orthorhombic GeSi3O8 in Immm
functional: PET-OMat-S (machine-learned potential)
volume: 8.5 A^3/atom

monoclinic Sc3InO6 in Pm, P = 2 GPa
functional: DFT (PBE)
volume: 12.6 A^3/atom

cubic GeTe in Fm-3m, +3% equibiaxial strain in (001)
functional: DFT (PBEsol)
volume: 27.3 A^3/atom
measured: unstrained GeTe (Fm-3m): volume 26.81 Å³/atom (diffraction)

cubic NbTaK2O6 in Fm-3m
functional: DFT (PBEsol)
volume: 12.7 A^3/atom

monoclinic Al2CaC2 in P2/m
functional: DFT (r2SCAN)
remark: doubtful
volume: 14.6 A^3/atom

monoclinic GaAlIn4As2Sb4 in Cm
functional: PET-MAD-S 1.6 (machine-learned potential)
volume: 30.5 A^3/atom

sarcopside-type Ni3P2O8, +3% [010] uniaxial strain
functional: PET-OMat-S (machine-learned potential)
volume: 11.2 A^3/atom
measured: unstrained Ni3P2O8 (P21/c): volume 10.65 Å³/atom (diffraction)

monoclinic ZnCdMg2O4 in Pm
functional: SevenNet-l3i5 (machine-learned potential)
volume: 13.4 A^3/atom

trigonal MoTaS2Se2 in P3m1, P = 6 GPa
functional: PBE+D3(BJ)
volume: 17.7 A^3/atom

orthorhombic Ti2NbTaSi4 in Pmmm, P = 2.5 GPa
functional: PET-OMat-S (machine-learned potential)
volume: 15.2 A^3/atom

CsCl-type AgLa in Pm-3m
functional: DFT (PBE)
volume: 28.1 A^3/atom
measured: volume 26.58 Å³/atom (diffraction)

trigonal AlGaAsSb in P3m1, -0.8% [0001] uniaxial strain
functional: DFT (LDA)
volume: 24.9 A^3/atom

rhombohedral Sn3TiS8 in R-3m
functional: DFT (PBEsol)
volume: 22.2 A^3/atom

high quartz (SiO2), -1.6% equibiaxial strain in (0001)
functional: Vashishta (force field)
volume: 13.1 A^3/atom
measured: unstrained SiO2 (P6222): volume 13.23 Å³/atom (diffraction)

monoclinic Ge7Si9 in Pm, +2.4% equibiaxial strain in (010)
functional: PET-OMat-S (machine-learned potential)
volume: 22.6 A^3/atom

trigonal In3Ni2 in P-3m1
functional: DFT (PBE)
volume: 18.3 A^3/atom
measured: volume 17.65 Å³/atom (diffraction)

orthorhombic AlInPAs in Pmm2, -3% equibiaxial strain in (001)
functional: DFT (PBEsol)
volume: 23.3 A^3/atom

tetragonal Zn5Se4Te in I-4m2
functional: SevenNet-0 (machine-learned potential)
volume: 24.8 A^3/atom

cubic ZrBaO3, initialized in the P4mm phase
functional: DFT (PBEsol)
volume: 14.7 A^3/atom
measured: volume 14.73 Å³/atom (diffraction)

orthorhombic AgNa3S2 in Ibam, -0.5% equibiaxial strain in (001)
functional: RPBE
volume: 25.0 A^3/atom
measured: unstrained AgNa3S2 (Ibam): volume 23.06 Å³/atom (diffraction)

hexagonal GeO2 in P63/mmc
functional: PW91
volume: 22.0 A^3/atom
measured: GeO2 (P42/mnm): volume 9.26 Å³/atom (diffraction)

trigonal Sn2TiS6 in P-3m1
functional: PBE+rVV10L
volume: 22.3 A^3/atom

rhombohedral Pt3CaSrO8 in R3m
functional: MACE-MPA-0 (machine-learned potential)
volume: 14.1 A^3/atom

rhombohedral GeSc2Se2Te2 in R-3m, P = 1 GPa
functional: PBE+D3(BJ)
volume: 26.3 A^3/atom